DFT results

crystal; symmetry; system; experimental value; theory; result
ZnTe; P6_3/mmc, #194; -; ZnTe (zincblende, F-43m): density 5.7 g/cm³; DFT-PBEsol; "lattice constant a 4.479 Å; lattice constant c 6.460 Å; density 5.710 g/cm³; mean distance to the nearest neighbour 2.586 Å; shortest distance from Te to its first shell of neighbours 2.586 Å; longest distance from Te to its first shell of neighbours 2.586 Å"
ZnSr3; P4/mmm, #123; +2% equibiaxial strain in (001); -; DFT-r2SCAN; strain normal to the (001) plane -1.924 %
GeAt2; P6_3mc, #186; keeping the SnAt2 lattice; -; r2SCAN+rVV10; mean electron effective mass 0.23 m_e
Mg3Pb4S7; R-3m; +0.75% shear strain between [1-100] and [0001]; -; DFT-HSE06; "mean distance to the nearest neighbour 2.798 Å; shortest distance from Pb to its first shell of neighbours 2.921 Å; longest distance from Pb to its first shell of neighbours 2.962 Å"
TaZr4C5; I4/m, #87; -; -; HSEsol+SOC; calculated band gap 0.00 eV
vacancy-ordered double perovskite Cs2TeCl6; -; -; volume 31.65 Å³/atom (diffraction); DFT-r2SCAN; volume 32.6 Å³/atom
BaZrN2; P4/nmm; +3% uniaxial strain along [001]; -; r2SCAN+rVV10; "hole mass (harmonic mean over directions) 0.534 m_e; energy relative to the unstrained cell 4.613 meV/atom; uniaxial stress, positive in tension 2.741 GPa"
AuPt2NiSc4; R-3m, #166; -; -; PET-OMat-S (machine-learned potential); "shear modulus (Hill average) 37.52 GPa; Young's modulus (Hill average) 101.6 GPa; elastic constant C11 178.3 GPa; elastic constant C12 95.03 GPa; elastic constant C13 84.43 GPa; elastic constant C33 163.8 GPa"